1. ordered In1.5Al0.5O3 (space group P-6m2, #187), +1.6% uniaxial strain along [11-20]: HSE06 cell volume per atom 12.2 Å³ per atom
2. strontium peroxide (space group Cmcm, #63): r2SCAN cell volume per atom 17.4 Å³ per atom [lab value: SrO2 (I4/mmm): volume = 13.76 Å³/atom (diffraction)]
3. Zr2MoIn (space group P4/mmm, #123): HSE06 cell volume per atom 20.4 Å³ per atom
4. Hg5S2SeTe2 (space group R3m, #160): Stillinger-Weber (force field) cell volume per atom 28.8 Å³ per atom
5. InAl2P2N (space group Imm2): PET-OMAD-S (machine-learned potential) cell volume per atom 18.2 Å³ per atom
6. copper(II) selenide (space group C2/m, #12): LDA (remark: doubtful: it relaxed to a cell whose proportions differ from the given one's by over 8%) cell volume per atom 15.7 Å³ per atom [lab value: CuSe (P63/mmc): volume = 19.31 Å³/atom (diffraction)]
7. Bi2P2Te4I3Br (space group Cm, #8): PET-OMat-S+D3(BJ) (machine-learned potential) cell volume per atom 32.8 Å³ per atom
8. BaAl2O4 (space group Ama2), +2% biaxial strain in the (001) plane: PBEsol cell volume per atom 15.0 Å³ per atom [lab value: unstrained BaAl2O4 (P6322): volume = 14.88 Å³/atom (diffraction)]